First-principles data

1. Rb2PdTe2 (space group Immm), +3% biaxial strain in the (001) plane: HSE06@PBE calculated band gap 0.89 eV
2. tetragonal InGaAl2P4 (space group P-4m2, #115): HSE06@PBE calculated band gap 2.28 eV
3. cubic Sr2AgO6I (space group Fm-3m, #225), on the lattice of Ba2AgO6I: DFT-HSE06 calculated band gap 0.98 eV
4. tetragonal BaSrPb2O6 (space group P4mm, #99): DFT (LDA) calculated band gap 0.00 eV
5. orthorhombic GeSi3O8 (space group Pmmm, #47): PBE0 calculated band gap 6.79 eV
6. trigonal Ga2PAs (space group P3m1, #156), P3m1 order with 33% unlike pairs: PBE0@PBE calculated band gap 2.51 eV; vs experiment: Ga2PAs (alloy, F-43m): band gap = 2.0 eV (300 K)
7. NiAs-type molybdenum mononitride, at 10 GPa: PBEsol+SOC calculated band gap 0.00 eV; vs experiment: MoN (P63mc) at ambient pressure: band gap = 0 eV (a metal, no gap)
8. orthorhombic NiAuSn8 (space group C222, #21), -1.5% uniaxial strain along [010]: DFT-PBE calculated band gap 0.00 eV
9. monoclinic Hf2ZrTiN4 (space group P2/m, #10): optB86b-vdW calculated band gap 0.00 eV
10. hexagonal boron nitride, +2% biaxial strain in the (0001) plane: GLLB-SC calculated band gap 6.16 eV; vs experiment: unstrained BN (h-BN, P63/mmc): band gap = 5.9 eV (approximate)
11. monoclinic GaAl6PAs6 (space group Cm, #8): HSE06@PBE calculated band gap 2.07 eV
12. monoclinic WMo3S5Se3 (space group Pm, #6), +4.5% shear strain between [010] and [001]: PBE+D3(BJ) calculated band gap 0.74 eV
13. trigonal InBAs2 (space group P3m1, #156): DFT-r2SCAN calculated band gap 0.00 eV
14. monoclinic Pb7GeO8 (space group Cm, #8): DFT (LDA) calculated band gap 1.07 eV
15. orthorhombic ruthenium monosilicide (space group Pnma, #62): DFT-PBE calculated band gap 0.00 eV; vs experiment: RuSi (P213): band gap = 0.26 eV (electrical transport)
16. Ba2ZrTiO6 (space group Pmm2), started as Pmm2: DFT-HSE06 calculated band gap 3.88 eV; vs experiment: Ba2ZrTiO6 (alloy, Pm-3m): band gap = 3.3 eV (diffuse reflectance)